Computed values

| Crystal | Symmetry | System | measured | Functional | Remark | Result |
|---|---|---|---|---|---|---|
| orthorhombic C12H8O4S4 | C222_1, no. 20 | -1.2% (001) biaxial strain | - | sX-LDA | - | calculated minimum direct energy gap 2.050 eV |
| YLuAl2O6 | P-3m1 | - | - | r2SCAN | - | calculated minimum direct energy gap 4.632 eV |
| monoclinic Cu9PtAg2Ni3 | Cm, no. 8 | - | - | EAM (force field) | - | bulk modulus K 122 GPa |
| Zn9Te2SeC9 | P-62m | - | - | PBEsol | - | electronic DOS in a window of about ±0.4 eV centered on the Fermi energy 0.330 states/eV per atom |
| tetragonal BiLa2O2 | I4/mmm, no. 139 | - | - | PBEsol | - | V/N 22.8 A^3/atom |
| tetragonal MoNb3C4 | I4/mmm, no. 139 | - | - | PET-MAD-S 1.6 (machine-learned potential) | - | V/N 11.1 A^3/atom |
| hexagonal VNb3Se8 | P-6m2, no. 187 | - | - | r2SCAN+rVV10 | - | ΔH_f -0.96 eV atom⁻¹ |
| orthorhombic Cu3Sr2O5 | Cmmm, no. 65 | - | - | SOGGA | - | calculated band gap 0.00 eV |
| tetragonal Fe3Ta2La | P4/mmm, no. 123 | AFM, alternating (100) planes | - | PBEsol | - | magnetization M 0.00 μB/atom |
| CaAl2Te4 | I422 | +1% biaxial strain in the (110) plane | - | LMBJ | - | calculated minimum direct energy gap 1.886 eV |
| rhombohedral AlGa2In4P7 | R3m, no. 160 | - | - | HSE06 | - | calculated band gap 1.59 eV |
| monoclinic C3H9Br2IS | C2/c, no. 15 | - | volume 15.46 Å³/atom (293 K, diffraction) | r2SCAN+SOC | - | V/N 15.7 A^3/atom |
| orthorhombic Co2Cr | Cmcm, no. 63 | -1% (001) biaxial strain | - | PBEsol | - | V/N 10.1 A^3/atom |
| trigonal BiInKH | P3m1, no. 156 | - | - | r2SCAN | - | V/N 29.3 A^3/atom |
| trigonal TiNb2VN4 | P3m1, no. 156 | - | - | PBEsol | doubtful: the average over energy may be far from the value at the Fermi level itself, and can even change the other way | electronic DOS in a window of about ±0.2 eV centered on the Fermi energy 0.500 states/eV per atom |
| orthorhombic GaAu2Ge2 | Cmc2_1, no. 36 | - | - | PBEsol | without LO-TO splitting | highest phonon wavenumber at q = 0 (without LO–TO splitting) 212 cm^-1 |